DFT results

AgCuHgGeTe<sub>4</sub> in I-4, +1.6% [110] uniaxial strain
functional: PET-OMAD-S (machine-learned potential)
V/N: 30 A^3/atom

FeAu<sub>5</sub> in Cmmm
functional: MGGAC
remark: not the ground state
net magnetic moment μ: 0.5 μ_B/atom

BaSrBiSbO<sub>6</sub> in F-43m
functional: DFT-HSE06
V/N: 15 A^3/atom

CrPt in Pmma, -3% biaxial strain parallel to (001), zero out-of-plane strain
functional: DFT-PBEsol
DOS near E<sub>F</sub> (about ±0.4 eV): 0.777 states/eV per atom
highest spin magnetic moment among all atomic sites: 1.010 μ_B
strain energy: 48.80 meV per atom
mean biaxial stress (tension positive): -21.38 GPa
experimental value: unstrained CrPt (P4/mmm): ordered moment = 2.24 μB (for Cr, neutron diffraction)

Bi<sub>3</sub>S<sub>3</sub>Se<sub>2</sub> in I4/mmm
functional: r2SCAN+D3(BJ)
remark: doubtful: this method may have relaxed the cell to another structure than the given one
formation energy per atom: -0.1 eV atom⁻¹

VRuPd<sub>2</sub> in P4/mmm
functional: PET-OMat-S (machine-learned potential)
formation energy per atom: -0.1 eV atom⁻¹

TaNb6Co6 in R-3m
functional: DFT-r2SCAN
DOS near E<sub>F</sub> (about ±0.4 eV): 0.999 states/eV per atom

CaAgGa<sub>3</sub> in I-4m2
functional: DFT-PBEsol
elastic stiffness coefficient c<sub>33</sub>: 116.6 GPa
elastic stiffness coefficient c<sub>44</sub>: 29.32 GPa
Poisson's ratio ν<sub>H</sub> in the Hill approximation: 0.318
aggregate compressional wave velocity V<sub>P</sub>: 4.114 km/s
polycrystalline transverse sound velocity: 2.124 km/s
θ<sub>D</sub>^el: 263.3 K

MgErCu<sub>2</sub> in Fm-3m
functional: DFT-r2SCAN
remark: not the ground state
formation energy per atom: -0.2 eV atom⁻¹

ordered TiSi<sub>1.25</sub>Ge<sub>0.75</sub> in Cm
functional: DFT-PBEsol
DOS near E<sub>F</sub> (about ±0.4 eV): 0.306 states/eV per atom

Zr<sub>3</sub>Fe<sub>2</sub>Cu in P4/mmm
functional: TM
DOS near E<sub>F</sub> (about ±0.2 eV): 0.627 states/eV per atom

AlB2-type TaB2 in P6/mmm
functional: DFT-PBEsol
V/N: 9 A^3/atom
experimental value: volume = 8.93 Å³/atom (diffraction)

MnNi<sub>6</sub>Hg in P4/mmm
functional: DFT (LDA)
V/N: 11 A^3/atom

LiCu<sub>2</sub>InTiSe<sub>4</sub> in P-42m
functional: PET-OMat-S (machine-learned potential)
lowest zone-center optical phonon frequency (negative if imaginary): 58.49 cm⁻¹

V<sub>3</sub>C in Cmcm
functional: DFT-r2SCAN
unit cell dimension a: 2.983 Å
lattice parameter b: 8.483 Å
unit cell dimension c: 6.807 Å
theoretical density: 6.357 g cm⁻³
mean nearest-neighbour (NN) spacing: 2.185 Å

WPd6Ga in P4/mmm
functional: TM
remark: doubtful: it includes the strain energy of another functional's geometry
formation energy per atom: -0.3 eV atom⁻¹